Within DFT-PBEsol, a neutral Ag-on-As antisite (next to 4 Ag and 4 Ce) in CeAgAs2 (P4/nmm) (32-atom cell) (remark: doubtful) is found to have a net spin magnetisation per cell of 4.238 μ_B.

A substitutional lead impurity at the iron site in ferric fluoride (FeF3) (I41/amd) (on 1 of 8 sublattice sites) was studied in DFT-r2SCAN, where its unit cell dimension a equals 7.438 Å and its c equals 10.57 Å.

the (10-10) ScNi2Sb surface (P63/mmc) (7.2 Å thick film) was studied in r2SCAN+rVV10, where its calculated energy gap equals 0.00 eV.

Experimentally, bulk CdBr2 (R-3m) has an optical gap of 4.96 eV (lowest exciton absorption band). Within HSE06@PBE, a two-dimensional crystal of CdCl2-type cadmium dibromide (5 monolayers) is found to have a calculated direct band gap of 3.995 eV.

Li substituting for Si (site 2 of 3) in Mg9Si5 (P63/m) (1 in 10) was studied in BEEF-vdW, where its D(E) averaged from about 0.4 eV below to about 0.4 eV above EF equals 0.240 states/eV per atom.

Within DFT-HSE06, the (110) NiCu3 surface (P4/mmm) (5.3 Å thick film) (remark: doubtful: it includes the strain energy of another functional's geometry) is found to have a surface energy of 1.64 J m-2.

Within BLYP, Zr3Pt2AuAl3 (P31m) is found to have a D(E) averaged from about 0.4 eV below to about 0.4 eV above EF of 0.555 states/eV per atom.

A thin (101)-oriented layer of SrNi4Sn2 (approximately 8 Å thick, with Pt on the outermost Ni sites) was studied in DFT-r2SCAN, where its D(E) averaged from about 0.2 eV below to about 0.2 eV above EF equals 0.667 states/eV per atom.

Within HSE12s, a neutral In vacancy in Ca5Cu2In (Fmmm) (32-atom cell) is found to have a D(E) averaged from about 0.4 eV below to about 0.4 eV above EF of 0.568 states/eV per atom.

A neutral aluminum monovacancy (next to 6 Al and 8 Co) in IrCo4Al5 (Cmmm) (40 atoms per supercell, pure elements as reference) was studied in PET-OMat-S (machine-learned potential), where its ΔEf equals 3.13 eV.

Within r2SCAN+rVV10, a neutral barium monovacancy (6-fold site) in Ba2Ta2O7 (Cmcm) (44-atom supercell) is found to have a calculated largest Eg near the Fermi energy of 2.999 eV and a calculated HOMO-LUMO energy gap ΔEHL of 0.000 eV.

Within DFT-r2SCAN, Au2GeO3 (Cc) (remark: doubtful: two programs disagree under PBEsol) is found to have a heat of formation of -0.71 eV/atom.

Y4AlS6 (C2) was studied in PET-MAD-S 1.6 (machine-learned potential), where its polycrystalline transverse sound velocity equals 3.323 km s⁻¹ and its θD from elastic constants equals 388.5 K.

Within HISS, the (110) surface of MgScZr2 (Pmm2) (10.3 Å film) (remark: doubtful: it includes the strain energy of another functional's geometry) is found to have a surface energy of 1.51 J m-2.

Within r2SCAN+D3(BJ), SrRh2As2 (P21/c) is found to have a D(E) averaged from about 0.4 eV below to about 0.4 eV above EF of 0.391 states/eV per atom.

Within SevenNet-l3i5+D3(BJ) (machine-learned potential), Ca2PbBr6 (C2/m) is found to have a bulk modulus of 17 GPa.